Calculated properties

When Ga8SSe7 (P3m1) is calculated with PBE+D3(BJ), the formation enthalpy is -0.58 eV atom⁻¹.
We ran PET-OMAD-S (machine-learned potential) on Sr2Hg4CdIn (R-3m) and found that its formation enthalpy is -0.45 eV atom⁻¹.
When Ga5PSb4 (P4/mmm) is calculated with DFT (r2SCAN), the formation enthalpy is 0.29 eV atom⁻¹.
We ran PET-MAD-S 1.6 (machine-learned potential) on Ag6I2STe (C2) and found that its formation enthalpy is -0.20 eV atom⁻¹.
We ran PBE+D3(BJ) on GeGa4Te7 (P-3m1) and found that its formation enthalpy is -0.17 eV atom⁻¹.
When CdHgSeTe (P3m1) is calculated with DFT-PBEsol, the formation enthalpy is -0.30 eV atom⁻¹.
When RbCdCl3 (P63mc) is calculated with PET-OMAD-S+D3(BJ) (machine-learned potential), the formation enthalpy is -1.57 eV atom⁻¹. As measured, RbCdCl3 (Pnma) has a formation enthalpy of -856.3 kJ/mol (by solution calorimetry).
When LaPt2Zn (P4/mmm) is calculated with vdW-DF (remark: doubtful: it includes the strain energy of another functional's geometry), the formation enthalpy is -0.73 eV atom⁻¹.